Calculated properties

GGA-PBEsol run on Pb3GeS4 (P4/mmm) finished: heat of formation = -0.45 eV/atom
HSE06@PBE run on α-silicon nitride, -1.5% biaxial strain in the (11-20) plane finished: calculated band gap = 5.96 eV; vs measured: unstrained Si3N4 (P31c): optical gap = 5.6 eV (powder, diffuse reflectance edge)
LDA run on SnGa₂Ti₂Ge (No. 99), -3.6% biaxial strain in the (001) plane finished: calculated band gap = 0.00 eV
PBE+D3(BJ) run on ZrHfSe₄ (No. 12), +6.75% shear strain between [010] and [001] finished: lowest Γ-point phonon frequency excluding acoustic modes (imaginary reported as negative) = 56.79 cm^-1
GGA-PBE run on InY₂N₃ (No. 12) finished: hole effective mass (harmonic mean over directions) = 0.871 m₀
PBE+D3(BJ) run on Al₂GaInO₆ (No. 146) finished: atomic volume = 9.9 Å³ per atom
GGA-PBEsol run on Cd₄Hg₂Se₃Te₃ (No. 156) (remark: doubtful) finished: elastic modulus C44 = 11.76 GPa, Poisson's ratio from the Hill-averaged bulk and shear moduli = 0.374, aggregate compressional wave velocity VP = 3.106 km/s, vt (polycrystal) = 1.395 km/s, Debye temperature derived from elastic moduli = 148.6 K
GGA-PBEsol run on PtNi3 (Cmmm) finished: density of states within about 0.2 eV of the Fermi energy = 1.602 states/eV per atom, spin polarisation of the electronic states near the Fermi level = -67.58 %, highest spin moment of any atom = 0.753 μ_B